Formula  Symmetry  Method  Remark  log-log slope of magnetic moment versus volume  Bulk modulus (K) [GPa]  experimental value
Sc2TiInN  P4/mmm  DFT-r2SCAN  -  2.06  121  -
BaLaMg$_{2}$  P4/mmm  DFT-r2SCAN  -  0.60  23.4  -
YCo$_{4}$Al  P-6m2  DFT-r2SCAN  -  0.88  135  -
Nb$_{3}$Co$_{5}$B$_{2}$  P4/mbm  DFT-r2SCAN  -  0.90  241  -
CaLaSb  I4/mmm  r2SCAN+rVV10  -  0.00  50.8  -
FePS  Pmn2$_{1}$  DFT-r2SCAN  -  1.63  143  -
ZrRh$_{4}$Sn$_{3}$  I4/mmm  DFT-r2SCAN  -  3.30  168  -
Sc4NiIr3  I4/mmm  DFT-r2SCAN  -  12.8  161  -
Y$_{5}$Al$_{2}$Sn  I4/mcm  DFT-r2SCAN  -  1.31  56.7  -
V$_{3}$Mn$_{4}$Al  Pmmm  DFT-r2SCAN  -  1.38  98.7  -
V$_{4}$Fe$_{5}$Ga  P4/mmm  DFT-r2SCAN  -  2.88  115  -
Y2ZnInAl  P21/m  DFT-r2SCAN  -  0.55  66.2  -
MnPt$_{4}$  C2/m  DFT-r2SCAN  -  0.44  232  -
FeCoGa$_{2}$  P4/mmm  DFT-r2SCAN  -  1.36  160  -
ErFeB$_{4}$  Pbam  DFT-r2SCAN  4f moments left out  2.88  202  -
CdPtRh$_{2}$O$_{6}$  Cmmm  DFT-r2SCAN  -  1.72  208  -
SrMn$_{2}$Pt$_{3}$  P6/mmm  DFT-r2SCAN  -  0.37  119  -
V6AlSb  Pm-3  DFT-r2SCAN  -  0.19  175  -
LaRhAsO  P4/nmm  DFT-r2SCAN  -  6.93  93.8  -
Sc$_{7}$AsS$_{5}$  Cmcm  DFT-r2SCAN  -  1.58  101  -
Sc4FeSb  C2/c  DFT-r2SCAN  -  0.43  63.6  -
FeSn$_{2}$  Fddd  DFT-r2SCAN  -  0.89  76.5  -
Y$_{2}$Mn$_{3}$Al  R-3m  DFT-r2SCAN  -  0.61  63.6  -
Ti$_{3}$NbZn$_{8}$  P3m1  DFT-r2SCAN  -  0.78  126  -
V$_{4}$Rh$_{5}$In  P4/mmm  DFT-r2SCAN  -  2.51  213  -
TiMnCo$_{2}$  P4/mmm  DFT-r2SCAN  -  0.93  169  -
FeSi  P2$_{1}$/c  DFT-r2SCAN  -  2.24  186  FeSi (B20, P213): bulk modulus = 176 GPa (single crystal, single-crystal X-ray diffraction)
orthorhombic SrIrO$_{3}$  -  DFT-r2SCAN  -  0.24  189  bulk modulus = 187.1 GPa
MnPt$_{6}$Ge  P4/mmm  DFT-r2SCAN  -  0.29  226  -
MnPd6Au2  C2/m  DFT-r2SCAN  -  0.23  168  -
MnCo$_{3}$Si$_{4}$  R3  DFT-r2SCAN  -  0.76  228  -
VRh$_{4}$Zn$_{2}$Sn  P4/mmm  DFT-r2SCAN  -  1.74  199  -